First-principles data

We ran PBEsol0 on aluminum incorporated on the germanium sublattice in GeSi<sub>2</sub>N<sub>4</sub> in Cc (1 out of 4) (remark: doubtful: the moment doesn't fit the electron count, so bands are partly filled on this k-mesh) and found that its computed largest gap near E<sub>F</sub> is 4.540 eV, its computed HOMO-LUMO energy gap ΔE<sub>HL</sub> is 0.000 eV, its total spin magnetic moment of the cell is 0.750 μ_B and its largest local magnetic moment (spin contribution) is 0.107 μ_B.
We ran MACE-MPA-0 (machine-learned potential) on the (110) face of Mo<sub>2</sub>Ta<sub>2</sub>HfC<sub>5</sub> in C2/m (11.9 Å thick) and found that its surface energy γ is 2.68 J/m².
We ran DFT (LDA) on a sheet of As2Se3 in P21/c (3 layers) and found that its conduction band minimum below the vacuum level is 4.33 eV.
When a neutral Cd vacancy in Rh2CdSn in Fm-3m (32-atom cell) is calculated with WC (remark: doubtful), the DOS near E<sub>F</sub> (about ±0.4 eV) is 0.410 states/eV per atom.
We ran DFT-r2SCAN on a neutral germanium-on-carbon antisite in Ge<sub>3</sub>C in P6<sub>3</sub>mc (32-atom supercell) and found that its average outward relaxation of the first-neighbor shell around the defect is 0.255 Å and its displacement d<sub>max</sub> of the most displaced host atom is 0.373 Å.
We ran DFT-r2SCAN on boron incorporated on the carbon sublattice in titanium aluminum carbide 312 in P6<sub>3</sub>/mmc (B doping level: 8.33%) and found that its DOS near E<sub>F</sub> (about ±0.4 eV) is 0.313 states/eV per atom.
We ran DFT-PBEsol on a 2D sheet of SbAsO<sub>4</sub> and found that its ionization energy is 6.74 eV.
When the (11-20) face of ordered In<sub>0.5</sub>Ga<sub>0.5</sub>N in P3m1 (6.6 Å thick) is calculated with HSE06@PBE, the computed energy band gap is 1.85 eV. As measured, In0.5Ga0.5N (alloy, wurtzite, P63mc) has a band gap of 1.75 eV (film, 295 K, optical absorption).
When the (11-20) face of SnCdS<sub>3</sub> in R-3 (6.6 Å thick) is calculated with DFT-PBEsol, the computed smallest direct gap is 1.586 eV.
When the (001) face of MnP-type platinum silicide (9.0 Å thick) is calculated with DFT-PBEsol (remark: doubtful: it includes the strain energy of another functional's geometry), the surface energy γ is 1.88 J/m².
When Ag4Br3Cl in Pm-3m is calculated with DFT-PBE, the volume per atom is 24.2 Å³ per atom.
When a neutral Hf vacancy (site 3 of 3) in Hf5NbC6 in P-3m1 (48-atom cell) is calculated with r²SCAN+rVV10, the DOS near E<sub>F</sub> (about ±0.4 eV) is 0.196 states/eV per atom.
We ran SevenNet-0 (machine-learned potential) on Th4O4SeS3 in I4mm and found that its K<sub>0</sub> is 120 GPa.
We ran DFT-PBE on Cd substituting for Al in Nb2AlC MAX phase in P63/mmc (under -0.75% of biaxial strain in the (0001) plane (on the ordered crystal's own axes), 1 in 8) (remark: doubtful) and found that its energy of substitution is 1.09 eV.
We ran DFT-r2SCAN on a 2D sheet of VWSeS<sub>3</sub> and found that its E<sub>form</sub> is -0.87 eV atom⁻¹.
When lanthanum incorporated on the titanium sublattice in half-Heusler titanium nickel tin (1 out of 8) is calculated with DFT-PBE (remark: doubtful: the moment doesn't fit the electron count, so bands are partly filled on this k-mesh), the total spin magnetic moment of the cell is 0.761 μ_B and the largest local magnetic moment (spin contribution) is 0.093 μ_B.
When the (010) surface of AuCuSn2 in Imm2 (5.3 Å film) is calculated with MACE-MPA-0 (machine-learned potential), the surface energy γ is 0.75 J/m².
We ran DFT (LDA) on the (11-20) face of ordered Ge<sub>0.75</sub>Si<sub>0.25</sub> in R3m (H-terminated 4.0 Å slab) and found that its ionization energy is 5.06 eV.
We ran DFT-PBE on Ag<sub>5</sub>Sr in P6/mmm and found that its lattice constant a is 5.753 Å and its lattice constant c is 4.673 Å. Experiment gives it a = 5.644, c = 4.631 Å (diffraction).
We ran PET-OMat-S (machine-learned potential) on the (11-20) surface of Al2NP in P3m1 (7.0 Å film) and found that its surface energy γ is 0.38 J/m².
When 2H-vanadium disulfide is calculated with PBE+D3(BJ), the DOS near E<sub>F</sub> (about ±0.2 eV) is 0.451 states/eV per atom, the spin polarization near E<sub>F</sub> is -34.68 % and the largest local magnetic moment (spin contribution) is 0.715 μ_B.
When the (110) surface of rutile TiO2 in P42/mnm (6.4 Å film) is calculated with r²SCAN+rVV10, the conduction band minimum below the vacuum level is 5.02 eV. In experiments on TiO2 (rutile, P42/mnm), the electron affinity is 3.9 eV (approximate).
We ran DFT-PBEsol on the (11-20) surface of InGa2P2Sb in P3m1 (6.1 Å film) and found that its conduction band minimum below the vacuum level is 4.81 eV.
When Sc2TaNbO8 in P2 is calculated with DFT-PBEsol, the mean separation ⟨d⟩ between niobium and its 6 closest neighbors is 2.003 Å and the mean separation ⟨d⟩ between tantalum and its 6 closest neighbors is 2.002 Å.